Computed values

1. Y4AgIn3 in P4/mmm, No. 123: DFT (r2SCAN) (remark: metallic, and in good metals electrons carry most of the heat) bulk over shear modulus 2.06, longitudinal sound speed 4.05 km/s, transverse sound speed 2.20 km/s, mean sound speed 2.45 km/s, Debye temperature 247 K, minimum lattice thermal conductivity 0.54 W/(m K)
2. LiCd2GaSe4 in I-4, No. 82: r²SCAN+rVV10 hole mass (in the ab plane) 0.87 m_e, hole mass (along c) 0.84 m_e
3. Nb3Rh2Pt in P4/mmm, No. 123: DFT (r2SCAN) states at the Fermi level per eV per atom of its element (Nb 4d) 1.03, states at the Fermi level per eV per atom of its element (Rh 4d) 0.40, states at the Fermi level per eV per atom of its element (Pt 5d) 0.28
4. CaY2RhO6 in P2_1/c, No. 14: DFT (r2SCAN) nearest neighbours (Rh–O) 1.96 Å, nearest neighbours (Ca–O) 2.24 Å, nearest neighbours (Y–O) 2.24 Å
5. BaCe2MnS5 in I4/mcm, No. 140: DFT (r2SCAN) hole mass (in the ab plane) 22 m_e
6. LuAlCO in P6_3mc, No. 186: DFT (r2SCAN) electron density of states mass 1.4 m_e, effective density of conduction states at 300 K 4.2e+19 per cm³, distance to the next conduction band 0.16 eV, hole mass 0.89 m_e, hole density of states mass 1.8 m_e, effective density of valence states at 300 K 5.9e+19 per cm³
7. Hf5Sb3 in Pnma, No. 62: DFT (r2SCAN) nearest neighbours (Hf–Sb) 2.81 Å
8. Eu3Rh8B6 in Fmmm, No. 69: DFT (r2SCAN) volume 14 Å³ per atom; vs measured: volume = 13.71 Å³/atom (diffraction)
9. Ba3AgIn2 in Cmmm, No. 65: DFT (r2SCAN) reflectance (450 nm) 55 %, reflectance (550 nm) 55 %, reflectance (633 nm) 54 %, reflectance (650 nm) 54 %
10. Y2Pd2Ag3 in C2/m, No. 12: DFT (r2SCAN) formation energy -0.5 eV per atom
11. Y6SbAs2S3 in C2/m, No. 12: DFT (r2SCAN) volume 24 Å³ per atom
12. V2Ni9Pt in P4/mmm, No. 123: DFT (r2SCAN) absorption of a small sphere in water (400 to 700 nm) 8.9 μm²/μm³, absorption of a small sphere in water (700 to 1350 nm) 2.6 μm²/μm³
13. Bi3TeSe6 in P2_1/m, No. 11: r²SCAN+rVV10 mean Bader charge (Bi) 1.12 e, mean Bader charge (Te) 0.64 e, mean Bader charge (Se) -0.67 e
14. Ni6Pt5Cu in Immm, No. 71: DFT (r2SCAN) states at Fermi level with spin-orbit coupling 1.16 per eV per atom, cohesive energy with spin-orbit coupling 4.85 eV/atom
15. ScCu2Zn4 in I4/mmm: DFT (r2SCAN) colour CIELAB (L*) 79, colour CIELAB (a*) 3, colour CIELAB (b*) 4, colour CIELAB (C*) 4
16. SrCa3Au in P2_1/m, No. 11: DFT (r2SCAN) permittivity at 633 nm (ε1) -8.3, permittivity at 633 nm (ε2) 5.9
17. Sr8CuGa2 in C2/m, No. 12: DFT (r2SCAN) elastic constant (C46) 2.7 GPa
18. BaPtZn3 in Pm-3m, No. 221: DFT (r2SCAN) elastic constant (C11) 193 GPa, elastic constant (C12) 10.5 GPa, elastic constant (C44) 10.0 GPa
19. Ca5Zn2Al in I4/mcm, No. 140: DFT (r2SCAN) bulk modulus 31 GPa
20. FeGeF4 in Pmn21: r²SCAN+U electrons per atom (filled shells, F 2p) 5.7, band centre from the valence band top (filled shells, F 2p) -4.95 eV
21. Ti5Nb in Cmmm, No. 65: DFT (r2SCAN) field gradient Vzz (Nb) 2.67 ×10²¹ V/m², field gradient's asymmetry (Nb) 0.78, quadrupole coupling size (Nb) 20.7 MHz, highest NQR line (Nb) 3.27 MHz
22. LaNbN2 in Pnma: DFT (r2SCAN) field gradient Vzz (La) -9.48 ×10²¹ V/m², field gradient's asymmetry (La) 0.40, quadrupole coupling size (La) 47.2 MHz, highest NQR line (La) 9.95 MHz, field gradient Vzz (Nb) 4.71 ×10²¹ V/m², field gradient's asymmetry (Nb) 0.49
23. Ca3Al2(SeO3)6 in R-3c: DFT (r2SCAN) distance to the next valence band 0.00 eV
24. PbNbS2 in P6_3/mmc, No. 194: DFT (r2SCAN) mean interband ε2 from 800 to 2500 nm 8.2